Computed values

When PtRhO2 [R-3m] is calculated with GGA-PBEsol, the magnetic moment is 0.00 Bohr magnetons per atom.
When NaMg2As2H [P4mm] is calculated with GGA-PBE, the calculated density is 2.57 g/cm^3, the energy relative to the most stable decomposition products is 106 meV atom⁻¹ and the cohesive energy is 2.44 eV/atom.
We ran r²SCAN on Y3ScZn4 [Im-3m] and found that its heat of formation is -0.37 eV/atom.
When HgPSe2S [P-1] is calculated with rev-vdW-DF2, the calculated density is 5.67 g/cm^3 and the energy relative to the most stable decomposition products is 10 meV atom⁻¹.
We ran r²SCAN on Ca2Sn5Sb [P4/mmm] and found that its magnetic moment is 0.00 Bohr magnetons per atom.
When Li5Pt2P2 [R-3m] is calculated with r²SCAN, the volume per atom is 13.8 Å^3/atom.
When Cs3PdH4F [P4/mmm] is calculated with HSE, the computed VBM–CBM gap is 2.95 eV.
We ran at 1064 nm, r2SCAN carried to HSE06's gap by Miller's rule on AcGaTeO6 [P312] (wavelength: 1064) and found that its maximum phase-matched d_eff at 1064 nm is 0.66 pm/V, its phase-matched figure of merit d_eff²/n³ at 1064 nm is 0.07 pm²/V², its orientationally averaged second-order non-linear coefficient d for a 1064 nm pump is 0.71 pm/V and its largest nonlinear optical coefficient d at 1064 nm with all waves polarised in the same direction is 1.04 pm/V.
When CsCuMgSe2 [I-4m2] is calculated with a calculation of effective masses (r2SCAN on HSE06's structure, without spin-orbit coupling), the mh* along the lightest direction is 1.05 m₀, the mh* along the heaviest direction is 28.44 m₀, the DOS effective mass md* for holes is 4.33 m₀, the energy separation between the highest and second-highest valence bands at the VBM k-point is 0.00 eV and the smallest energy separation to the next band among states near the valence band maximum is 0.00 eV.
When double perovskite La2MgGeO6 is calculated with HSE, the computed Eg (direct) is 6.23 eV, the calculated density is 6.70 g/cm^3 and the energy relative to the most stable decomposition products is 3 meV atom⁻¹.
When Zr2ZnN [P63/mmc] is calculated with the learned potential PET-MAD, at its own relaxed structure and not DFT's, the volume after relaxation with a machine learning potential is 16.07 Å^3/atom, the MLFF-predicted E_form after MLFF relaxation is -1.081 eV/atom and the machine-learned force field energy above the hull of competing phases at MLFF-optimised geometries is 124 meV atom⁻¹.
We ran an optimally tuned hybrid (PBE-based) on LiAg3Br4 [Pm-3m] and found that its tuned short-range Fock exchange fraction α is 40.3 % and its spread Ω of the Wannier function used in the optimal tuning is 1.82 Å².
We ran r2SCAN+rVV10 on CaSn(BO3)2 [R-3] and found that its static relative permittivity is 8.5.
When hcp TcH is calculated with r2SCAN with the coupling to phonons, the r2SCAN Sommerfeld coefficient is 2.22 mJ/(mol K²).
When Sn2SbTe [P4/mmm] (wavelength: 633, thickness: 10) is calculated with GGA-PBEsol, the chroma C* is 1, the solar-weighted absorptance of a planar surface is 21 %, the visible light transmittance of a 10 nm thick film is 13 % and the width of the photon-energy range with indefinite permittivity is 0.00 eV.
As measured, Li2ZnCl4 (Fd-3m) has a highest zone-centre phonon of 291 cm⁻¹ (powder, FT-Raman spectroscopy). We ran r2SCAN+rVV10 on lithium tetrachlorozincate [Pmn21] (remark: without LO-TO splitting) and found that its highest Γ-point phonon frequency is 400 1/cm.
We ran r²SCAN on Ir3Be2Si [P-3m1] and found that its magnetic moment is 0.00 Bohr magnetons per atom.
When Si4B2As4O17 [Cm] is calculated with r2SCAN+rVV10, the magnetic moment is 0.00 Bohr magnetons per atom.
When Tc6RuRh [P-6m2] is calculated with PBEsol with the coupling to phonons, the electronic specific heat coefficient γ is 28.89 mJ/(mol K²).
When ordered Rb0.5K0.5IO3 [P21/c] is calculated with r²SCAN, the highest Γ-point phonon frequency without LO–TO splitting is 806 1/cm.
When Mg2Rh [I4/mmm] is calculated with r2SCAN+rVV10, the calculated density is 5.03 g/cm^3, the energy relative to the most stable decomposition products is -29 meV atom⁻¹, the cohesive energy is 3.55 eV/atom and the density of states at the Fermi energy is 0.30 per eV per atom.
We ran GGA-PBEsol on ThVB4 [Pbam] and found that its volume per atom is 10.7 Å^3/atom.
When TiMoRe2 [Fm-3m] (wavelength: 633, thickness: 10) is calculated with PBE, from the optical spectrum, the free-carrier plasma energy is 4.02 eV.
When LiIr2Ga [Fm-3m] is calculated with GGA-PBE, the heat of formation is -0.29 eV/atom.